First-principles data

Formula & Symmetry & Case & expt. & Functional & Remark & Result \\
\hline
AlLiS$_{2}$ & R3m, No. 160 & - & - & LDA & - & cell volume per atom 16.7 Å³/atom \\
C$_{26}$H$_{10}$N$_{4}$ & P$\bar{1}$, No. 2 & at 2 GPa & - & r²SCAN+D3(BJ) & doubtful: two programs disagree under rVV10 & lattice parameter c 11.61 Å; volume change -11.66 % \\
O$_{4}$TaTi & P2/c, No. 13 & - & - & PBEsol & - & magnetic moment per atom 0.16 μB/atom \\
S$_{6}$SnTiZr & P$\bar{3}$1c, No. 163 & - & - & r²SCAN+rVV10 & - & directionally averaged hole effective mass (harmonic mean) 0.765 m_e \\
Ni$_{7}$PdSi$_{8}$ & Cm, No. 8 & +2% biaxial strain in the (010) plane, other dimensions held & - & r2SCAN & - & computed VBM–CBM gap 0.00 eV \\
BiSbP2Te6 & Cm & -4.5% biaxial strain in the (100) plane & - & HSE06+D3(BJ) & doubtful & computed VBM–CBM gap 0.22 eV \\
Pt$_{2}$SiSn & Fdd2, No. 43 & - & - & r2SCAN & without LO-TO splitting & highest optical phonon frequency at Γ 338 cm-1 \\
AlSiTa & P2$_{1}$/m, No. 11 & +0.75% biaxial strain in the (010) plane & - & BEEF-vdW & - & density of electronic states g(E) within roughly 0.4 eV on either side of the Fermi level 0.372 states/eV per atom \\
C$_{5}$H$_{8}$N$_{4}$O$_{4}$ & Cc, No. 9 & - & volume = 9.37 Å³/atom (100 K, diffraction) & HSE06+D3(BJ) & - & cell volume per atom 9.3 Å³/atom \\
CrTi$_{7}$ & I4/mmm, No. 139 & - & - & PBEsol & - & density of electronic states g(E) within roughly 0.2 eV on either side of the Fermi level 1.766 states/eV per atom \\
Hf2Ti2Ge3 & C2/m & - & - & SOGGA & - & cell volume per atom 17.2 Å³/atom \\
BiIn$_{2}$S & P4/mmm, No. 123 & - & - & HISS & - & cell volume per atom 26.2 Å³/atom \\
HfMg$_{2}$O$_{4}$ & C2/m, No. 12 & - & - & PBEsol & - & effective mass of electrons 0.50 m_e \\
PdSb$_{2}$U & P4/nmm, No. 129 & - & - & PBEsol & - & magnetic moment per atom 0.00 μB/atom \\
CuKPRb & P2$_{1}$/m, No. 11 & - & - & WC & - & computed VBM–CBM gap 1.10 eV \\
Al$_{2}$EuPt & R$\bar{3}$m, No. 166 & - & - & PBEsol & - & bulk modulus K 70 GPa \\
WAu3 & Pmmn & - & - & BLYP & - & cell volume per atom 18.2 Å³/atom \\
AuIn$_{4}$PdSr$_{2}$ & Amm2, No. 38 & - & - & r2SCAN & - & cell volume per atom 25.2 Å³/atom \\
C15 LaNi2 & Fd-3m & - & LaNi2 (phase not stated): band gap = 0 eV (a metal, no gap) & HSE06 & - & computed VBM–CBM gap 0.00 eV \\
wurtzite LiBr & P63mc & at 1.5 GPa & - & WC & - & effective mass of electrons 0.39 m_e \\
AgCo$_{2}$Sn$_{4}$ & R$\bar{3}$m, No. 166 & - & - & LDA & - & ΔE$_{f}$ -0.02 eV per atom \\
YAl3B4O12 & R32 & at 16 GPa & - & PBEsol & - & effective mass of electrons 1.66 m_e \\
GePd$_{3}$Se$_{5}$ & R3, No. 146 & - & - & PBEsol & - & cell volume per atom 19.0 Å³/atom \\
Cd$_{2}$S$_{5}$TeZn$_{4}$ & P3, No. 143 & -1.5% biaxial strain in the (0001) plane & - & PBEsol & - & cell volume per atom 21.8 Å³/atom \\
P$_{2}$Zn & Pna2$_{1}$, No. 33 & - & P2Zn (β): band gap = 1.6 eV (single crystal, direct, forbidden transition, E perpendicular to c, optical absorption) & LAK & - & computed VBM–CBM gap 1.96 eV \\
Ag$_{3}$Au$_{2}$Ni$_{4}$ & C2/m, No. 12 & on the lattice of Pd4Au2Ag3 & - & HSE06 & doubtful: the cell isn't fully relaxed & density of electronic states g(E) within roughly 0.2 eV on either side of the Fermi level 0.280 states/eV per atom; spin polarization near the Fermi level -8.55 %; highest spin magnetic moment among all atomic sites 1.041 μB \\
GaTi$_{5}$ & Cmmm, No. 65 & on the lattice of Ti5Sn & - & HSE06 & - & density of electronic states g(E) within roughly 0.2 eV on either side of the Fermi level 0.928 states/eV per atom \\
Kr & Fm-3m & at 8 GPa & Kr (solid, Fm-3m) at ambient pressure: refractive index = 1.346 (at 546.1 nm, solid at the triple point) & BEEF-vdW & - & absorption edge at α = 10 μm⁻¹ 8.989 eV; reflectivity R(λ = 589 nm) 5.979 %; refractive index at 589 nm 1.647; optical constant k at λ = 589 nm 0.000; refractive index at 193 nm 1.809; optical constant k at λ = 193 nm 0.000 \\
Cu$_{2}$FeGa & Fm$\bar{3}$m, No. 225 & at 6 GPa & - & LAK & - & cell volume per atom 12.6 Å³/atom \\
TiCo5 & F-43m & - & - & optB86b-vdW & doubtful & density of electronic states g(E) within roughly 0.2 eV on either side of the Fermi level 1.300 states/eV per atom; spin polarization near the Fermi level -67.64 %; highest spin magnetic moment among all atomic sites 1.650 μB \\
Co$_{5}$Ni$_{2}$PdPt$_{2}$ & P4/mmm, No. 123 & - & - & r2SCAN & - & magnetic moment per atom 1.24 μB/atom \\
IrS$_{6}$SnV & Cm, No. 8 & - & - & r²SCAN+D3(BJ) & - & cell volume per atom 19.5 Å³/atom \\